Simulation summary

[r2SCAN+rVV10] Ag2CdSiTe4 in I-4: volume = 31.1 Å³/atom
[PBEsol] Ba3Au3Zn2 in Cmcm, No. 63: volume = 26.7 Å³/atom
[r2SCAN] Th2BiP in R-3m, No. 166: volume = 29.4 Å³/atom
[r2SCAN] HfGeS in P4/nmm, No. 129: volume = 17.4 Å³/atom; vs measured: volume 17.25 Å³/atom (diffraction)
[HSE06] ZnTiNb2O8 in C2/c: volume = 11.0 Å³/atom
[revTPSS] Nb6IrGa in Pm-3, No. 200: volume = 16.8 Å³/atom
[r2SCAN+rVV10] CsGaS3 in P21/c, No. 14: volume = 28.2 Å³/atom
[r2SCAN] CoCu3Si8P12 in P1, No. 1: volume = 17.8 Å³/atom
[r2SCAN] β-WB: volume = 10.3 Å³/atom; vs measured: WB (I41/amd): volume 10.27 Å³/atom (diffraction)
[r2SCAN] Na5Au4Zn4 in I4/m, No. 87: volume = 21.0 Å³/atom
[r2SCAN] ZrNbC2 in R-3m, No. 166: volume = 12.1 Å³/atom
[r2SCAN] SrPdGa3 in Cmcm, No. 63: volume = 20.1 Å³/atom
[HSE06] Gd8Lu7IrO24 in P-1: volume = 13.6 Å³/atom
[r2SCAN] LaAlSi2 in P-3m1: volume = 21.8 Å³/atom; vs measured: volume 21.80 Å³/atom (diffraction)
[HSE06] Tb3CuGeSe7 in P63, No. 173: volume = 23.4 Å³/atom
[r2SCAN] TbRh2Si2 in I4/mmm, No. 139: volume = 16.3 Å³/atom; vs measured: volume 16.22 Å³/atom (diffraction)